Relaxed structures from a DFT study of interstitial Cu in Si2ON2 (Cmc21)

They can include metastable forms and reference structures, such as a clean host or a free molecule. Learned potentials proposed many of the starting structures, and made any amorphous part.

A periodic cell (CuN32O16Si32, charge -3), relaxed in r2SCAN with forces of up to 0.36 eV/Å left:
81
Lattice="8.8846 -5.5009 0 -8.8846 -5.5009 0 0 -5.5009 -9.712" pbc="T T T"
O -0.003 -15.463 -9.553
O -0.003 -9.727 -9.641
O -4.412 -12.601 -9.526
O 4.406 -12.602 -9.525
N -2.509 -14.447 -8.995
N 2.503 -14.449 -9
N -6.907 -11.7 -8.98
N -1.861 -11.703 -9.024
N 1.858 -11.703 -9.034
N 6.898 -11.698 -8.977
N -2.53 -8.96 -8.988
N 2.524 -8.961 -8.991
Cu -0.005 -13.932 -7.446
Si -1.142 -11.818 -7.332
Si 1.143 -11.821 -7.35
Si -2.865 -9.125 -7.291
Si 2.854 -9.127 -7.293
Si -6.066 -8.994 -7.299
Si 6.057 -8.992 -7.295
Si -1.598 -6.331 -7.309
Si 1.588 -6.332 -7.311
O -4.477 -9.316 -7.064
O 4.466 -9.318 -7.066
O -0.005 -6.611 -7.107
N -2.418 -12.993 -6.553
N 2.411 -12.992 -6.559
N -6.924 -10.321 -6.556
N -1.905 -10.315 -6.588
N 1.893 -10.318 -6.591
N 6.914 -10.319 -6.553
N -2.488 -7.58 -6.569
N 2.477 -7.582 -6.572
O -0.016 -11.48 -5.461
Si 1.31 -10.302 -4.952
Si -1.326 -10.3 -4.948
Si -2.854 -7.5 -4.891
Si 2.843 -7.504 -4.893
Si -6.031 -7.385 -4.91
Si 6.021 -7.386 -4.905
Si -1.59 -4.686 -4.88
Si 1.583 -4.687 -4.883
O -4.432 -7.16 -4.678
O 4.421 -7.166 -4.678
O -0.003 -4.417 -4.618
O -0.006 -9.461 -4.335
N -2.484 -8.997 -4.173
N 2.472 -9.001 -4.176
N 2.06 -11.647 -4.056
N -6.411 -8.922 -4.139
N 6.406 -8.921 -4.134
N -1.973 -6.2 -4.139
N 1.964 -6.202 -4.143
N -2.081 -11.642 -4.05
Si -2.852 -9.105 -2.522
Si 2.843 -9.108 -2.526
Si -7.296 -6.331 -2.455
Si -1.587 -6.342 -2.471
Si 1.579 -6.342 -2.474
Si 7.282 -6.33 -2.451
Si -2.878 -3.58 -2.47
Si 2.87 -3.579 -2.474
O -0.007 -12.137 -2.252
O -4.441 -9.388 -2.24
O 4.431 -9.392 -2.243
O -0.004 -6.618 -2.236
N -1.982 -10.337 -1.68
N 1.971 -10.339 -1.684
N -6.407 -7.593 -1.681
N -2.481 -7.6 -1.721
N 2.475 -7.601 -1.726
N 6.397 -7.594 -1.677
N -1.981 -4.836 -1.717
N 1.973 -4.836 -1.722
Si -2.818 -7.416 -0.032
Si 2.813 -7.419 -0.038
Si -7.287 -4.697 -0.033
Si -1.568 -4.685 -0.036
Si 1.561 -4.684 -0.042
Si 7.279 -4.695 -0.03
Si -2.903 -1.952 -0.017
Si 2.897 -1.952 -0.02

A periodic cell (CuN32O16Si32, charge +2, atomic moments summing to 0.9 μB), relaxed in r2SCAN:
81
Lattice="8.8846 -5.5009 0 -8.8846 -5.5009 0 0 -5.5009 -9.712" pbc="T T T"
Si -2.887 -7.409 -9.71
O 0.033 -15.191 -9.487
O -0.004 -9.824 -9.451
O -4.476 -12.617 -9.408
O 4.429 -12.544 -9.438
Cu -0.348 -13.196 -9.217
N 1.789 -11.79 -8.991
N -6.984 -11.713 -8.958
N -1.838 -11.734 -8.978
N 6.96 -11.666 -8.953
N 2.496 -8.982 -8.962
N -2.526 -8.935 -8.953
N 2.529 -14.461 -8.949
N -2.333 -14.342 -8.942
Si 1.58 -11.855 -7.252
Si -6.004 -9.108 -7.262
Si -2.88 -9.05 -7.269
Si 2.882 -9.102 -7.292
Si 6.043 -9.061 -7.251
Si 1.572 -6.354 -7.267
Si -1.561 -6.319 -7.262
Si -1.601 -11.794 -7.212
O 4.476 -9.427 -7.152
O -0.021 -12.203 -7.056
O -4.434 -9.418 -7.013
O -0.001 -6.672 -7.027
N 2.496 -13.096 -6.524
N -2.532 -13.041 -6.516
N -6.943 -10.342 -6.524
N -1.935 -10.284 -6.524
N 1.964 -10.349 -6.534
N 6.978 -10.292 -6.526
N 2.513 -7.596 -6.535
N -2.513 -7.541 -6.528
Si 1.58 -10.194 -4.852
Si 2.858 -7.441 -4.852
Si -1.566 -10.151 -4.838
Si -6.008 -7.443 -4.842
Si -2.874 -7.4 -4.849
Si 5.99 -7.404 -4.828
Si 1.573 -4.689 -4.846
Si -1.554 -4.648 -4.84
O 0.01 -9.849 -4.622
O -4.444 -7.083 -4.6
O 4.422 -7.088 -4.585
O 0.012 -4.323 -4.59
N -1.951 -11.666 -4.098
N 1.928 -11.711 -4.104
N -6.362 -8.963 -4.099
N 2.512 -8.96 -4.107
N -2.496 -8.913 -4.097
N 6.384 -8.919 -4.096
N -1.927 -6.168 -4.1
N 1.9 -6.218 -4.101
Si -2.888 -9.077 -2.439
Si 2.879 -9.107 -2.439
Si -7.318 -6.356 -2.432
Si 1.561 -6.362 -2.428
Si -1.576 -6.318 -2.434
Si 7.31 -6.332 -2.431
Si -2.878 -3.57 -2.427
Si 2.868 -3.608 -2.426
O -0.009 -12.147 -2.159
O 4.447 -9.416 -2.163
O -4.442 -9.418 -2.146
O -0.018 -6.697 -2.084
N -1.939 -10.306 -1.674
N 1.958 -10.349 -1.675
N -6.398 -7.599 -1.67
N -2.526 -7.555 -1.675
N 2.485 -7.605 -1.669
N 6.375 -7.56 -1.664
N 1.938 -4.854 -1.672
N -1.944 -4.813 -1.669
Si 2.884 -7.454 -0.011
Si -2.939 -7.391 -0.034
Si -7.248 -4.7 -0.01
Si 1.551 -4.692 -0.014
Si 7.33 -4.7 -0.028
Si -1.562 -4.62 -0.017
Si 2.826 -1.96 0

A periodic cell (CuN32O16Si32, charge -4, atomic moments summing to 0.4 μB), relaxed in r2SCAN with forces of up to 0.17 eV/Å left:
81
Lattice="8.8846 -5.5009 0 -8.8846 -5.5009 0 0 -5.5009 -9.712" pbc="T T T"
Si -1.327 -15.547 -9.691
Si 1.319 -15.547 -9.687
Si -2.877 -12.901 -9.702
Si 2.868 -12.904 -9.703
Si -1.579 -10.205 -9.703
Si 1.568 -10.208 -9.703
O -0.005 -9.798 -9.579
O -4.481 -12.587 -9.508
O 4.469 -12.576 -9.513
N -2.536 -14.43 -8.987
N 2.538 -14.435 -8.987
N -7.037 -11.673 -8.987
N -1.941 -11.687 -8.962
N 1.927 -11.693 -8.964
N 7.027 -11.672 -8.987
N -2.49 -8.929 -8.972
N 2.479 -8.933 -8.971
Cu -0.005 -14.239 -8.03
Si -1.145 -11.939 -7.253
Si 1.132 -11.949 -7.255
Si -2.833 -9.115 -7.29
Si 2.823 -9.121 -7.29
Si -6.027 -9.034 -7.305
Si 6.019 -9.031 -7.306
Si -1.56 -6.303 -7.311
Si 1.552 -6.307 -7.31
O -4.435 -9.34 -7.052
O 4.427 -9.342 -7.058
O -0.005 -6.628 -6.939
N -1.898 -10.331 -6.56
N 1.889 -10.34 -6.561
N -2.476 -7.571 -6.553
N 2.465 -7.577 -6.553
N -2.434 -13.054 -6.545
N 2.424 -13.058 -6.543
N -6.857 -10.344 -6.519
N 6.853 -10.338 -6.52
O -0.007 -11.965 -5.882
Si -1.519 -10.211 -4.9
Si 1.507 -10.217 -4.902
Si -2.876 -7.461 -4.884
Si 2.867 -7.468 -4.884
Si -6.064 -7.414 -4.896
Si 6.055 -7.412 -4.897
Si -1.596 -4.695 -4.877
Si 1.592 -4.699 -4.876
O -4.461 -7.163 -4.667
O 4.452 -7.17 -4.668
O -0.002 -4.448 -4.663
O -0.005 -9.737 -4.485
N -2.024 -11.651 -4.069
N 2.009 -11.657 -4.069
N -2.489 -8.953 -4.116
N 2.479 -8.959 -4.117
N -6.452 -8.921 -4.105
N 6.45 -8.917 -4.105
N -1.997 -6.189 -4.105
N 1.989 -6.195 -4.105
Si -2.879 -9.106 -2.433
Si 2.87 -9.112 -2.433
Si 1.587 -6.35 -2.436
Si -7.288 -6.279 -2.413
Si -1.596 -6.347 -2.436
Si 7.275 -6.276 -2.414
Si -2.83 -3.566 -2.441
Si 2.821 -3.569 -2.439
O -4.484 -9.345 -2.258
O 4.476 -9.348 -2.263
O -0.005 -6.623 -2.26
O -0.007 -12.044 -2.227
N -6.465 -7.597 -1.666
N -2.517 -7.578 -1.685
N 2.506 -7.583 -1.686
N 6.45 -7.592 -1.667
N -1.964 -4.838 -1.683
N 1.956 -4.843 -1.682
N -2.114 -10.375 -1.61
N 2.108 -10.381 -1.611
O -0.002 -9.378 -0.827
Si -2.827 -1.894 -0.003
Si 2.815 -1.899 -0.003

A periodic cell (CuN32O16Si32, charge -5), relaxed in r2SCAN with forces of up to 0.27 eV/Å left:
81
Lattice="8.8846 -5.5009 0 -8.8846 -5.5009 0 0 -5.5009 -9.712" pbc="T T T"
Si -2.824 -12.942 -9.702
Si 2.815 -12.944 -9.705
Si -1.584 -10.212 -9.705
Si 1.573 -10.213 -9.706
Si -2.858 -7.399 -9.691
Si 2.848 -7.4 -9.692
O -0.005 -9.794 -9.633
O -4.431 -12.658 -9.495
O 4.421 -12.653 -9.502
N -2.448 -14.47 -9.003
N 2.444 -14.471 -9.005
N -6.957 -11.674 -8.968
N -1.926 -11.698 -8.968
N 1.916 -11.7 -8.97
N 6.946 -11.675 -8.966
N -2.494 -8.945 -8.966
N 2.483 -8.946 -8.967
Cu -0.004 -14.003 -7.945
Si -2.864 -9.125 -7.291
Si 2.854 -9.126 -7.292
Si -6.089 -9.042 -7.327
Si 6.081 -9.041 -7.327
Si -1.585 -6.323 -7.324
Si 1.574 -6.323 -7.325
Si -1.125 -11.899 -7.242
Si 1.117 -11.903 -7.244
O -4.475 -9.328 -7.091
O 4.465 -9.326 -7.095
O -0.005 -6.617 -6.997
N -1.927 -10.335 -6.553
N 1.918 -10.339 -6.556
N -2.422 -13.05 -6.541
N 2.416 -13.051 -6.542
N -6.856 -10.366 -6.505
N 6.847 -10.365 -6.504
N -2.475 -7.594 -6.542
N 2.465 -7.595 -6.544
O -0.002 -11.876 -5.779
Si 1.481 -10.252 -4.908
Si -1.494 -10.248 -4.905
Si -2.864 -7.482 -4.878
Si 2.854 -7.485 -4.881
Si -6.051 -7.429 -4.902
Si 6.043 -7.428 -4.901
Si -1.598 -4.703 -4.871
Si 1.591 -4.704 -4.871
O -4.449 -7.185 -4.659
O 4.44 -7.187 -4.662
O -0.004 -4.442 -4.639
O -0.005 -9.709 -4.457
N -2.044 -11.669 -4.061
N 2.034 -11.672 -4.062
N -2.475 -8.973 -4.125
N 2.464 -8.976 -4.128
N -6.426 -8.937 -4.095
N 6.419 -8.935 -4.094
N -1.997 -6.2 -4.104
N 1.988 -6.202 -4.105
Si -2.816 -9.122 -2.44
Si 2.806 -9.123 -2.443
Si -7.304 -6.327 -2.421
Si -1.603 -6.336 -2.434
Si 1.593 -6.337 -2.436
Si 7.294 -6.326 -2.42
Si -2.89 -3.576 -2.431
Si 2.881 -3.578 -2.43
O -0.005 -12.22 -2.289
O -0.005 -6.527 -2.282
O -4.423 -9.401 -2.243
O 4.414 -9.4 -2.246
N -1.931 -10.351 -1.664
N 1.923 -10.353 -1.666
N -6.395 -7.589 -1.665
N -2.504 -7.585 -1.699
N 2.494 -7.587 -1.701
N 6.386 -7.589 -1.664
N -2.007 -4.838 -1.677
N 1.996 -4.839 -1.679
O -0.003 -8.835 -0.667
Si -1.15 -10.017 -0.047
Si 1.144 -10.018 -0.048

A periodic cell (CuN32O16Si32, charge -4, net moment 1 μB), relaxed in HSE06 with forces of up to 0.16 eV/Å left:
81
Lattice="8.8846 -5.5009 0 -8.8846 -5.5009 0 0 -5.5009 -9.712" pbc="T T T"
Si -1.319 -15.555 -9.681
Si 1.311 -15.557 -9.679
Si -2.87 -12.902 -9.7
Si 2.862 -12.903 -9.7
Si -1.578 -10.206 -9.7
Si 1.567 -10.21 -9.701
O -0.005 -9.801 -9.588
O -4.473 -12.594 -9.515
O 4.463 -12.584 -9.521
N -2.527 -14.431 -8.986
N 2.526 -14.435 -8.989
N -7.029 -11.677 -8.991
N -1.943 -11.685 -8.96
N 1.929 -11.689 -8.961
N 7.019 -11.675 -8.992
N -2.489 -8.928 -8.97
N 2.477 -8.932 -8.971
Cu -0.005 -14.231 -8.013
Si 1.134 -11.939 -7.251
Si -2.835 -9.112 -7.289
Si 2.825 -9.116 -7.291
Si -6.029 -9.032 -7.307
Si 6.021 -9.03 -7.306
Si -1.558 -6.3 -7.317
Si 1.549 -6.303 -7.316
Si -1.147 -11.929 -7.249
O -4.439 -9.338 -7.061
O 4.43 -9.338 -7.065
O -0.005 -6.626 -6.944
N -1.901 -10.326 -6.558
N 1.893 -10.332 -6.56
N -2.473 -7.568 -6.555
N 2.462 -7.572 -6.554
N -2.435 -13.054 -6.547
N 2.426 -13.058 -6.546
N -6.854 -10.345 -6.519
N 6.849 -10.342 -6.517
O -0.007 -11.964 -5.891
Si -1.52 -10.213 -4.901
Si 1.51 -10.219 -4.903
Si -2.877 -7.465 -4.885
Si 2.866 -7.468 -4.885
Si -6.065 -7.411 -4.9
Si 6.056 -7.409 -4.901
Si -1.597 -4.691 -4.875
Si 1.591 -4.694 -4.876
O -4.461 -7.168 -4.673
O 4.452 -7.172 -4.674
O -0.002 -4.451 -4.667
O -0.004 -9.745 -4.492
N 2.015 -11.654 -4.063
N -2.029 -11.648 -4.064
N -2.487 -8.954 -4.114
N 2.477 -8.958 -4.117
N -6.449 -8.918 -4.104
N 6.445 -8.914 -4.103
N -2.001 -6.188 -4.106
N 1.992 -6.191 -4.104
Si -2.876 -9.109 -2.431
Si 2.866 -9.113 -2.434
Si -7.288 -6.281 -2.41
Si -1.597 -6.346 -2.437
Si 1.588 -6.35 -2.436
Si 7.277 -6.278 -2.411
Si -2.834 -3.57 -2.44
Si 2.825 -3.572 -2.44
O -4.481 -9.342 -2.259
O 4.472 -9.344 -2.264
O -0.005 -6.618 -2.265
O -0.006 -12.041 -2.224
N -6.462 -7.6 -1.665
N -2.511 -7.583 -1.684
N 2.502 -7.588 -1.683
N 6.45 -7.597 -1.666
N -1.966 -4.84 -1.68
N 1.958 -4.843 -1.681
N -2.108 -10.376 -1.605
N 2.101 -10.379 -1.605
O -0.002 -9.395 -0.82
Si -2.833 -1.897 -0.004
Si 2.823 -1.901 -0.002

A periodic cell (CuN32O16Si32, charge -4, net moment 1 μB), relaxed in DD-RSH-CAM with forces of up to 0.10 eV/Å left:
81
Lattice="8.8846 -5.5009 0 -8.8846 -5.5009 0 0 -5.5009 -9.712" pbc="T T T"
Si -1.344 -15.58 -9.677
Si 1.336 -15.58 -9.678
Si -2.867 -12.91 -9.698
Si 2.858 -12.91 -9.699
Si -1.58 -10.216 -9.703
Si 1.57 -10.217 -9.704
O 4.464 -12.652 -9.553
O -0.005 -9.862 -9.646
O -4.474 -12.658 -9.547
N -2.501 -14.424 -8.971
N 2.496 -14.425 -8.973
N -6.995 -11.673 -8.981
N -1.974 -11.677 -8.954
N 1.963 -11.679 -8.955
N 6.986 -11.674 -8.98
N -2.452 -8.925 -8.959
N 2.441 -8.926 -8.96
Cu -0.005 -14.221 -7.993
Si -2.829 -9.103 -7.287
Si 2.819 -9.104 -7.288
Si -6.023 -9.026 -7.301
Si 6.014 -9.025 -7.301
Si -1.557 -6.291 -7.312
Si 1.547 -6.291 -7.312
Si -1.145 -11.913 -7.247
Si 1.134 -11.918 -7.248
O -4.432 -9.295 -7.096
O 4.422 -9.294 -7.097
O -0.005 -6.605 -6.969
N -2.418 -13.065 -6.535
N 2.41 -13.066 -6.534
N -6.835 -10.343 -6.51
N -1.923 -10.328 -6.54
N 1.914 -10.331 -6.541
N 6.826 -10.343 -6.509
N -2.453 -7.57 -6.542
N 2.443 -7.571 -6.543
O -0.006 -11.951 -5.922
Si -1.529 -10.213 -4.89
Si 1.518 -10.215 -4.892
Si -2.88 -7.466 -4.881
Si 2.871 -7.466 -4.882
Si -6.067 -7.419 -4.898
Si 6.059 -7.418 -4.898
Si -1.598 -4.7 -4.874
Si 1.59 -4.7 -4.874
O -4.465 -7.213 -4.695
O 4.456 -7.214 -4.696
O -0.004 -4.501 -4.696
O -0.005 -9.783 -4.513
N -2.037 -11.651 -4.061
N 2.027 -11.653 -4.062
N -6.476 -8.915 -4.096
N -2.471 -8.945 -4.103
N 2.461 -8.946 -4.105
N 6.469 -8.914 -4.095
N -2.025 -6.184 -4.095
N 2.016 -6.185 -4.095
Si -2.875 -9.095 -2.428
Si 2.866 -9.096 -2.43
Si -7.29 -6.274 -2.412
Si -1.598 -6.334 -2.434
Si 1.589 -6.335 -2.434
Si 7.281 -6.273 -2.412
Si -2.836 -3.559 -2.44
Si 2.827 -3.56 -2.44
O -4.478 -9.279 -2.283
O 4.469 -9.279 -2.284
O -0.005 -6.557 -2.29
O -0.005 -12.002 -2.244
N -6.484 -7.598 -1.659
N -2.476 -7.586 -1.672
N 2.466 -7.587 -1.672
N 6.474 -7.597 -1.659
N -2.004 -4.843 -1.674
N 1.994 -4.844 -1.675
N -2.126 -10.375 -1.609
N 2.117 -10.376 -1.611
O -0.004 -9.501 -0.777
Si -2.833 -1.912 -0.003
Si 2.822 -1.913 -0.003

A periodic cell (CuN32O16Si32, charge +3), relaxed in DD-RSH-CAM with forces of up to 0.17 eV/Å left:
81
Lattice="8.8846 -5.5009 0 -8.8846 -5.5009 0 0 -5.5009 -9.712" pbc="T T T"
Si 1.553 -10.192 -9.706
Si -2.86 -7.438 -9.707
Si 2.815 -7.441 -9.696
O 0.006 -15.211 -9.509
O -4.485 -12.661 -9.468
O 4.455 -12.637 -9.475
O -0.006 -9.91 -9.488
Cu -0.428 -13.323 -9.099
N -1.861 -11.753 -8.976
N 1.885 -11.743 -8.976
N 2.453 -8.948 -8.95
N 2.462 -14.417 -8.931
N -2.314 -14.344 -8.925
N -6.962 -11.678 -8.95
N 6.942 -11.677 -8.937
N -2.475 -8.941 -8.937
Si 1.588 -11.83 -7.278
Si -5.992 -9.08 -7.275
Si -2.859 -9.054 -7.271
Si 2.872 -9.083 -7.291
Si 6.03 -9.056 -7.252
Si -1.562 -6.308 -7.257
Si 1.577 -6.339 -7.273
O -0.015 -12.201 -7.175
Si -1.613 -11.799 -7.225
O 4.46 -9.35 -7.163
O -4.428 -9.341 -7.053
O 0.008 -6.562 -7.038
N -2.487 -13.06 -6.497
N 2.47 -13.083 -6.516
N -6.889 -10.336 -6.51
N -1.963 -10.314 -6.509
N 1.982 -10.35 -6.52
N 6.927 -10.303 -6.508
N -2.458 -7.564 -6.516
N 2.471 -7.594 -6.522
Si 1.575 -10.184 -4.853
Si 2.867 -7.453 -4.856
Si -5.974 -7.353 -4.889
Si -2.827 -7.432 -4.851
Si 1.516 -4.761 -4.886
Si -1.566 -10.183 -4.837
Si 5.996 -7.423 -4.824
Si -1.584 -4.659 -4.836
O 0.008 -9.942 -4.652
O -4.418 -7.222 -4.625
O 4.426 -7.156 -4.629
O 0.002 -4.365 -4.614
N -1.985 -11.672 -4.081
N 1.978 -11.696 -4.08
N -6.448 -8.92 -4.075
N -2.435 -8.919 -4.082
N 2.468 -8.942 -4.089
N 6.411 -8.917 -4.076
N -1.957 -6.167 -4.084
N 1.961 -6.192 -4.079
Si -2.859 -9.078 -2.442
Si 2.881 -9.083 -2.433
Si -7.319 -6.316 -2.413
Si -1.583 -6.315 -2.424
Si 1.563 -6.348 -2.41
Si 7.304 -6.337 -2.426
Si -2.874 -3.572 -2.416
O -4.446 -9.353 -2.275
Si 2.873 -3.587 -2.333
O -0.004 -12.073 -2.204
O 4.443 -9.349 -2.201
O -0.014 -6.622 -2.137
N -1.99 -10.334 -1.656
N 1.985 -10.333 -1.655
N -6.439 -7.587 -1.653
N -2.485 -7.58 -1.656
N 2.466 -7.595 -1.657
N 1.963 -4.844 -1.654
N 6.425 -7.585 -1.649
N -1.986 -4.835 -1.649
Si -2.946 -7.408 -0.028
Si 2.901 -7.438 -0.011
Si -7.264 -4.678 -0.004
Si -1.566 -4.656 -0.008
Si 7.289 -4.721 -0.018
